Simulation summary

HfZrN2 (Pm), C substituting for N (site 1 of 6), 1 in 12 by DFT-PBEsol -> ΔE_sub 1.51 eV
yuanjiangite (AuSn), (10-10)-oriented surface, film thickness 15.0 Å by DFT (LDA) -> workfunction 4.35 eV
Janus SnSSe by PET-OMAD-S (machine-learned potential) (remark: doubtful: it includes the strain energy of another functional's geometry) -> formation energy -0.38 eV/atom
Ge3N4 (I-43d), neutral N vacancy, 28-atom cell by DFT-PBE -> total spin magnetic moment of the cell 0.926 μ_B, maximum site-projected spin moment 0.067 μ_B
ordered PbSe0.75S0.25 (Pm-3m, cubic) by rVV10+SOC -> ΔE_mix vs. Fm-3m PbSe and Fm-3m PbS 9.089 meV/atom
Ge1 N4 O2 Si2 Ti1 (P1, triclinic) by r²SCAN+D3(BJ)-ATM -> volume 13.3 Å³ per atom
HfTiO4 (Pmn21), (100) surface, 7.8 Å film by DFT-PBEsol -> IP 7.43 eV
Al1 Ga1 O3 (Cm, monoclinic), Ti_Ga (4-fold site), 1 of 6 replaced by DFT-PBE -> calculated widest band gap in the vicinity of the Fermi level 3.376 eV, calculated energy of the lowest unoccupied state relative to the highest occupied state 0.000 eV [expt.: Al1 Ga1 O3 (alloy, R-3c): band gap 6.45 eV (film, XPS energy-loss onset)]
InGaPAs (R3m), (11-20) surface, 8.3 Å film by DFT-PBE -> average nearest-neighbor distance 2.440 Å, height difference between the highest and lowest nuclei in the film 6.804 Å, minimum nearest-neighbour distance 2.344 Å
Al1 C1 Nb1 Ti1 (P63mc, hexagonal) by DFT-PBE -> a 3.078 Å, lattice parameter c 13.92 Å, mass density 5.228 g/cc, average nearest-neighbor distance 2.322 Å, minimum nearest-neighbour distance 2.110 Å
zinc blende Si0.5Ge0.5 by optB88-vdW -> volume 22.1 Å³ per atom
Ge6 Nb1 Ta2 (C222, orthorhombic) by optB88-vdW (remark: doubtful: it includes the strain energy of another functional's geometry) -> formation energy -0.12 eV/atom
In1 K1 S2 (R-3m, rhombohedral), In_K^{×}, 28-atom cell, μi = μi(pure element) by DFT-r2SCAN -> E_form 2.04 eV
Au1 Zr2 (I4/mmm, tetragonal), (100)-oriented surface, film thickness 5.0 Å by rev-vdW-DF2 (remark: doubtful: it includes the strain energy of another functional's geometry) -> surface energy γ 1.93 J/m^2
Ag (Fm-3m), (111) surface, 21.5 Å film by DFT-PBE -> surface energy γ 0.75 J/m^2 [expt.: Ag (Fm-3m): mean surface energy 1.14 J/m² (crystal-vapor)]
Ag2 Al1 Cu2 (I4mm, tetragonal), (110)-oriented surface, film thickness 4.2 Å by PBE+D4 -> calculated E_gap 0.00 eV
Al1 B1 N2, Ge_B in a sheet, 1 of 8 replaced by RPBE (remark: doubtful: it includes the strain energy of another functional's geometry) -> ΔE_sub 3.23 eV
Ba1 Mg2 N2 (P2/m, monoclinic) by PET-OMAD-S (machine-learned potential) -> formation energy -0.40 eV/atom
C1 Li1 (Immm, orthorhombic), (010)-oriented surface, film thickness 16.9 Å by DFT-PBEsol -> IP 6.21 eV
Ca1 Cd2 Sb2 (P-3m1, trigonal), H_i^{×}, 30-atom cell, μi = μi(pure element) by DFT-PBEsol -> E_form 1.21 eV
ordered Ge0.25Si0.75 (P3m1, trigonal), (11-20)-oriented surface, d_slab = 3.9 Å, hydrogen termination by DFT-PBE -> electron affinity χ 2.72 eV
C3 Nb1 Ta3 (R3m, rhombohedral), Sn_Ta (site 1 of 3), 8.33% Sn doping by DFT-PBE -> near-Fermi-level density of states (DOS, window half-width ≈ 0.4 eV) 0.340 states/eV per atom
ordered Hg0.8Zn0.2Se0.2Te0.8 (R3m, rhombohedral) by DFT-r2SCAN (remark: doubtful: it includes the strain energy of another functional's geometry) -> formation energy -0.26 eV/atom
As1 Fe3 Pt3 Sb2 (P-6, hexagonal) by DFT-r2SCAN -> near-Fermi-level density of states (DOS, window half-width ≈ 0.4 eV) 0.646 states/eV per atom, spin polarization around the Fermi energy -41.88 %, maximum site-projected spin moment 2.973 μ_B